DFT results

[hybrid DFT (HSE06)] Pb2SnSeTe2 (100) [Imm2], 4.4 Å film: electron affinity = 3.3 eV
[PBE+D4] In3P2As [I-4m2], (100) surface, 8.4 Å film: electron affinity = 4.0 eV
[DFT (r2SCAN)] argutite (GeO2), (101)-oriented surface, 4.8 Å film: electron affinity = 4.5 eV
[DFT (PBE)] Al2CO [R3m], (11-20) surface, 8.1 Å film: electron affinity = 4.7 eV
[DFT (LDA)] Cd2STe [P3m1], (11-20) surface, 8.6 Å film: electron affinity = 4.2 eV
[PBE+D3(BJ)] InTe [R3m], ultrathin sheet, 1 layer: electron affinity = 3.9 eV
[hybrid DFT (HSE06)] ordered Zr0.5Ti0.5O2 (100) [Pmma], 7.8 Å film: electron affinity = 3.8 eV
[DFT (LDA)] Y2ScAlO6 (11-20) [R-3], 5.5 Å film: electron affinity = 2.8 eV
[DFT (PBEsol)] In3Ga2As3Sb2 (11-20) [R3m], 4.3 Å film: electron affinity = 3.7 eV
[DFT (r2SCAN)] NaBeAs (11-20) [P63/mmc], 9.6 Å film: electron affinity = 2.8 eV
[SCAN] AlTaO4, (001) film, about 10 Å thick: electron affinity = 3.7 eV
[PBE+D3(BJ)] WS2 [P63/mmc], ultrathin sheet, 3 layers: electron affinity = 4.0 eV; vs measured: WS2 (R3m): electron affinity 3.62 eV (film, 1 layer, inverse photoemission with UPS)
[HSE06@PBE] HfO2, slab cut parallel to the (100) plane, about 10 Å thick, with S for the outermost O: electron affinity = 4.2 eV
[DFT (PBE)] CaSc2ZrO6 (010) [P21/c], 5.1 Å film: electron affinity = 1.7 eV
[DFT (PBE)] SnGeSSe [Pm], sheet, 1 layer (remark: doubtful): electron affinity = 3.9 eV
[DFT (PBEsol)] 6H-CdI2 [P-3m1], sheet, 1 layer: electron affinity = 3.9 eV
[rSCAN] ordered AlP0.75As0.25 (010) [Cm], 3.9 Å film: electron affinity = 3.8 eV
[DFT (r2SCAN)] ScGe2SbSe5 [P3m1], ultrathin sheet, 1 layer (remark: doubtful): electron affinity = 5.5 eV
[DFT (PBE)] ordered Ga0.5Al0.5Sb (11-20) [R3m], 6.6 Å film: electron affinity = 4.7 eV
[DFT (r2SCAN)] P, substitutional Sb (SbP) in a sheet, under +0.8% of biaxial strain in its plane, 3.12% Sb (remark: doubtful): electron affinity = 4.0 eV
[DFT (PBEsol)] ordered Cd0.5Zn0.5O (11-20) [P3m1], 13.5 Å film: electron affinity = 5.2 eV
[hybrid DFT (HSE06)] ZrSeTe, ultrathin sheet: electron affinity = 4.8 eV
[DFT (PBEsol)] chalcopyrite AgGaS2 (110) [I-42d], 8.0 Å film: electron affinity = 4.2 eV
[DFT (PBEsol)] CdO (110) [F-43m], 7.2 Å film: electron affinity = 5.2 eV
[HSE03] rock-salt CaS (110), 10.0 Å film: electron affinity = 2.0 eV
[HSE06@PBE] orthorhombic Cd2SnO4 (010), 5.0 Å film: electron affinity = 4.7 eV
[DFT (LDA)] ScGaN2 [R-3m], (10-10) surface, 3.6 Å film: electron affinity = 3.9 eV
[DFT (PBEsol)] ordered K0.5Na0.5F (11-20) [R-3m], 3.5 Å film: electron affinity = 1.1 eV
[DFT (PBEsol)] InGa3AlP5 [R3m], (11-20) surface, 5.9 Å film: electron affinity = 5.0 eV
[DFT (PBE)] HfZrTi2O8 (100) [I-4m2], 3.4 Å film: electron affinity = 3.8 eV
[WC] GaN, slab cut parallel to the (110) plane, about 8 Å thick, with B for the outermost Ga: electron affinity = 5.1 eV
[WC] Sn2MgCdO4, ultrathin sheet (remark: doubtful): electron affinity = 2.9 eV